Calculated properties

3C-carborundum, -0.5% biaxial strain in the (001) plane; HSE06@PBE; theoretical smallest direct gap: 5.747 eV; vs observed: unstrained SiC (cubic, F-43m): smallest direct gap 6.0 eV (300 K)
hexagonal cadmium(II) telluride; PBE; theoretical smallest direct gap: 0.611 eV; vs observed: CdTe (P63mc): band gap 1.47 eV (film, UV-Vis absorption)